First-principles data

trigonal Sr₂MgH₆ (P3̄m1, No. 164) | GGA-PBEsol (remark: doubtful) | effective mass of electrons: 0.40 m₀
rhombohedral V₅Al₂C₃ (R3̄m, No. 166), under +3% shear between [11̄00] and [112̄0] | r2SCAN+D3(BJ)-ATM | D(E) averaged from about 0.2 eV below to about 0.2 eV above E_F: 0.500 states/eV per atom
orthorhombic Sr₄SnGeO₈ (Cmmm, No. 65) | LAK (remark: doubtful) | harmonic mean of the directional hole effective masses: 1.517 m₀
CoNiCu (P4/nmm) | EAM (force field) (remark: without LO-TO splitting) | ω_max(Γ): 309 cm-1
tetragonal SrMg₂Cd₂ (I4/mmm, No. 139) | r²SCAN | enthalpy of formation: -0.2 eV per atom
EuGe2-type barium silicide | r²SCAN | a: 4.054 angstrom | cell parameter along the c axis: 5.379 angstrom | mass density: 4.198 g/cm³ | ⟨d_NN⟩: 2.731 angstrom [expt.: a = 4.065, c = 5.347 Å (polycrystal, powder XRD), density 4.26 g/cm³ (high-pressure form, EuGe2 type)]
tetragonal diiron silicide (Fe₂Si) (P4/mmm, No. 123), non-spin-polarized | r2SCAN-L (remark: doubtful: it includes the strain energy of another functional's geometry) | ΔE relative to the FM-initialized calculation: 240.3 meV per Fe atom
orthorhombic MnFe₄Pt₃Pd₄ (Pmmm, No. 47), under +4.5% shear between [100] and [010] | GGA-PBEsol (remark: not the ground state) | magnetic moment: 1.5 Bohr magnetons per atom